First-principles data

When SnCd3Se3Te [Pm, no. 6] (same cell size and shape as SnGe3Se3Te) is calculated with LDA, the density of states N(E) averaged over approximately EF ± 0.2 eV is 0.119 states/eV per atom.
When HfW2Ge3Si3 [I4mm, no. 107] is calculated with optB88-vdW, the mean atomic volume is 15.6 Å³ per atom.
When cubic hafnium oxide [Fm-3m, no. 225] is calculated with PBEsol, the calculated lowest direct bandgap is 3.747 eV. When HfO2 (phase not stated) is measured, the smallest direct gap is 5.9 eV.
We ran r²SCAN on Ga5AlN6 [R3, no. 146] and found that its CBM effective mass is 0.21 mₑ.
When CdSb4 [P2_1/c, no. 14] is calculated with PBE, the lattice constant a is 6.223 Å, the b is 6.028 Å, the cell parameter along the c axis is 9.052 Å, the mass per unit volume is 5.864 g/cm³, the ⟨dNN⟩ is 2.877 Å and the β angle of the conventional unit cell is 90.60 degrees.
When SnSi2O6 [C222] (-1.5% biaxial strain in the (100) plane) is calculated with PBE, the calculated band-gap energy is 3.28 eV.
When Fe2GaP [P21] is calculated with PBE, the magnetic moment is 0.51 μ_B/atom.
We ran r²SCAN on orthorhombic tridymite (silica) [C222_1, no. 20] (-1% (001) biaxial strain) and found that its mean atomic volume is 14.6 Å³ per atom. Experimentally, unstrained SiO2 (C2221) has a volume of 15.08 Å³/atom (diffraction).